{"compound": "BaSrY2S5", "space_group": "Pbam", "method": "r2SCAN", "total magnetic moment per atom [μB per atom]": 0.00}
{"compound": "Ru2P2S", "space_group": "#4", "method": "r2SCAN+rVV10", "volume per atom [A^3/atom]": 14.4}
{"compound": "ScZrTa3C5", "space_group": "#160", "method": "r2SCAN", "bulk modulus B0 [GPa]": 277}
{"compound": "Fe2MoO6", "space_group": "#9", "method": "r2SCAN+U", "shear modulus μ [GPa]": 75, "Young's modulus [GPa]": 196}
{"compound": "MnIr2B2", "space_group": "#164", "method": "r2SCAN", "total magnetic moment per atom [μB per atom]": 0.00}
{"compound": "SrIn2ZrN4", "space_group": "#160", "method": "r2SCAN", "ΔHf [eV/atom]": -0.79}
{"compound": "LiTlCd3Zn7Co2S13", "space_group": "Cm", "method": "r2SCAN", "ΔHf [eV/atom]": -0.82}
{"compound": "Nb3C", "space_group": "#62", "method": "r2SCAN", "total magnetic moment per atom [μB per atom]": 0.00}
{"compound": "PtSnS2", "space_group": "Pc", "method": "r2SCAN+rVV10", "ΔHf [eV/atom]": -0.55}
{"compound": "MnTi3N4", "space_group": "#221", "system": "double counting: fixed, bands: r2scan, kelvin: 600", "method": "r2SCAN+DMFT at 600 K with a fixed double counting", "smaller of the magnetic-ion shares of the valence and conduction band edge states in DMFT, taken as 0 when no gap exists or a wide band sets it [%]": 0.00}
{"compound": "Cu2P2O7", "space_group": "#63", "method": "r2SCAN+rVV10", "site magnetic moment (max.) [Bohr magnetons]": 0.72, "volume magnetization μ0M [T]": 0.00, "energy by which FM order is favored over the best competing order [meV per magnetic atom]": -9}
{"compound": "Ti2AuGa", "space_group": "#123", "method": "r2SCAN", "density [g cm⁻³]": 9.25, "ΔE vs. competing phases [meV per atom]": -9, "atomisation energy per atom [eV/atom]": 4.42, "Fermi-level density of states [per eV per atom]": 0.49}
{"compound": "AlTi3N5", "space_group": "#119", "method": "r2SCAN", "volume per atom [A^3/atom]": 10.4}
{"compound": "BiCoMn2O6", "space_group": "#14", "method": "r2SCAN+U+rVV10", "calculated smallest direct gap [eV]": 1.07}
{"compound": "CuBe2GaS4", "space_group": "#82", "method": "r2SCAN", "shear modulus μ [GPa]": 53, "Young's modulus [GPa]": 134}
{"compound": "YFe", "space_group": "Pnma", "method": "PBEsol", "total magnetic moment per atom [μB per atom]": 0.00}
{"compound": "ZrPtPb", "space_group": "F-43m", "method": "HSE06", "calculated energy band gap [eV]": 1.10}
{"compound": "Fe3Ni2Si3", "space_group": "#193", "method": "PBEsol", "bulk modulus B0 [GPa]": 203}
{"compound": "InAsSe3", "space_group": "Pmn21", "method": "r2SCAN+rVV10", "calculated smallest direct gap [eV]": 0.53}
{"compound": "Pd2SnRuTe6", "space_group": "#10", "method": "r2SCAN+rVV10", "volume per atom [A^3/atom]": 24.5}
{"compound": "maldonite (Au2Bi)", "method": "r2SCAN", "volume per atom [A^3/atom]": 21.5, "measured": "volume = 20.87 Å³/atom (diffraction)"}
{"compound": "NiFe2Se3", "space_group": "#2", "method": "PBEsol+DMFT at 600 K with a fixed double counting, paramagnetic", "gap in the paramagnetic DMFT spectral function [eV]": 0.0, "DMFT local moment μ_loc (instantaneous) [Bohr magnetons]": 2.63, "long-time local moment from DMFT [Bohr magnetons]": 2.20}
{"compound": "Nb7B2", "space_group": "#127", "method": "r2SCAN", "density [g cm⁻³]": 8.20, "ΔE vs. competing phases [meV per atom]": 79, "atomisation energy per atom [eV/atom]": 6.70, "Fermi-level density of states [per eV per atom]": 0.71}
{"compound": "Fe9Si", "space_group": "#194", "method": "r2SCAN", "density [g cm⁻³]": 7.48, "atomisation energy per atom [eV/atom]": 4.69, "Fermi-level density of states [per eV per atom]": 0.581, "measured": "Fe0.9Si0.1 (disordered bcc solid solution, Im-3m): density = 7.55 g/cm³ (298 K, approximate value)"}